[DFT-r2SCAN] vacancy-ordered double perovskite SnRb2Cl6: theoretical energy gap = 3.06 eV; vs lab value: optical gap = 4.42 eV (powder, diffuse reflectance)
[DFT-PBE] KF (space group No. 225): polycrystalline longitudinal sound velocity = 4.631 km s⁻¹, polycrystalline transverse sound velocity = 2.631 km s⁻¹, elastic-constant Debye temperature TD = 321.2 K; vs lab value: longitudinal speed of sound = 4.63 km/s (rock salt, 300 K, Hill average of single-crystal constants, ultrasonic pulse), transverse speed of sound = 2.549 km/s (rock salt, 300 K, Hill average of single-crystal constants, ultrasonic pulse), Debye temperature = 335 K
[PET-MAD-S 1.6 (machine-learned potential)] MoTiN2 (space group No. 44), -0.8% biaxial strain parallel to (001): atomic volume = 9.7 Å^3/atom
[DFT (LDA)] InGa3P4 (space group P-4m2) (remark: doubtful): electron effective mass = 0.19 m_e
[DFT-PBEsol] D022-Ga3Ti, +1% biaxial strain parallel to (001): bulk resistivity at room temperature = 13.0 μΩ·cm
[DFT-PBEsol] Mg2SrN2 (space group No. 164): elastic constant C13 = 53.49 GPa, elastic constant C33 = 185.2 GPa, elastic constant C44 = 84.60 GPa, polycrystalline Poisson's ratio ν (Hill average) = 0.202, polycrystalline longitudinal sound velocity = 7.190 km s⁻¹, polycrystalline transverse sound velocity = 4.396 km s⁻¹
[DFT-PBEsol] cubic ReO3, under 5 GPa pressure (remark: without LO-TO splitting): highest Γ-point phonon frequency = 758 1/cm
[DFT-r2SCAN] AuGa2 (space group Fm-3m): bulk resistivity at room temperature = 10.2 μΩ·cm; vs lab value: resistivity = 12.9 μΩ cm (293 K, quoted from Jan and Pearson)
[DFT-PBEsol] Cu3Pt (space group No. 221), +2.4% strain along the [001] axis, no transverse cell relaxation: lowest Γ-point phonon frequency excluding acoustic modes (imaginary reported as negative) = 133.0 1/cm
[DFT-PBE] ZrNb2C (space group No. 194): formation enthalpy = -0.34 eV atom⁻¹
[DFT-PBEsol] marcasite-type RuAs2 (space group Pnnm), +1% biaxial strain in the (001) plane: lowest Γ-point phonon frequency excluding acoustic modes (imaginary reported as negative) = 126.9 1/cm, directionally averaged lattice thermal conductivity κL at 300 K = 30.34 W m⁻¹ K⁻¹, average lattice thermal conductivity of the isotopically pure crystal at 300 K = 32.27 W m⁻¹ K⁻¹; vs lab value: unstrained RuAs2 (Pnnm): thermal conductivity = 16 W/(m K) (polycrystal, 295 K, laser flash)
[PET-OMAD-S (machine-learned potential)] GaAs: directionally averaged lattice thermal conductivity κL at 300 K = 31.78 W m⁻¹ K⁻¹, average lattice thermal conductivity of the isotopically pure crystal at 300 K = 32.33 W m⁻¹ K⁻¹; vs lab value: thermal conductivity = 46 W/(m K) (typical value)